Calculated properties

According to DFT (r2SCAN), Nb2Ni2In [P42/mnm, tetragonal] (spin-paired calculation) has an elastic shear modulus of 85 GPa and a Young's modulus E of 222 GPa.

At the r²SCAN+U level, Sc2V3F15 [P2/m, monoclinic] shows a mean atomic volume of 15.8 Å3/atom.

According to DFT (r2SCAN), Co2FeAl [F-43m, cubic] has a largest local moment of 3.00 μB, a magnetization of 1.29 T, an abs((N_↑ − N_↓)/(N_↑ + N_↓)) at E_F of 85 % and an energetic preference for ferromagnetism over the lowest-lying alternative ordering of 64 meV per magnetic atom. Experimentally, Co2FeAl (Fm-3m) has a saturation magnetisation of 1.23 T (bulk). Experimentally, CoFe0.5Al0.5 (Pm-3m) has an ordered moment of 2.68 μB (film, 10 nm, for Fe, 300 K, XMCD sum rules).

According to hybrid DFT (HSE06), KSiBO4 [Cm, monoclinic] has a formation enthalpy of -2.62 eV/atom.

According to hybrid DFT (HSE06), AgZn2InTe4 [I-42m, tetragonal] has a computed E_g^dir of 1.53 eV.

According to hybrid DFT (HSE06), Ba2OBr2 [Ibam] has a computed band gap of 4.52 eV.

According to DFT-PBEsol, CaFe2AsN [Cmcm, orthorhombic] has a magnetic moment of 0.00 Bohr magnetons per atom.

According to DFT (r2SCAN), Os4Al5 [I4/mmm, tetragonal] has a formation enthalpy of -0.23 eV/atom.

According to DFT (r2SCAN), Ni3O4 [Fd-3m] has a ρ of 5.98 g/cm3, an E_coh per atom of 4.74 eV/atom and a D(E_F) of 0.45 per eV per atom.

At the DFT (r2SCAN) level, Ti2MnSi6 [C222, orthorhombic] shows an elastic shear modulus of 124.2 GPa and a Young's modulus E of 286 GPa.

At the hybrid DFT (HSE06) level, Ag2BaS2 [I4/mmm, tetragonal] shows a computed band gap of 1.96 eV.

At the DFT-PBE level, Tb2TaB6 [P6/mmm, hexagonal] shows a mean atomic volume of 11.0 Å3/atom.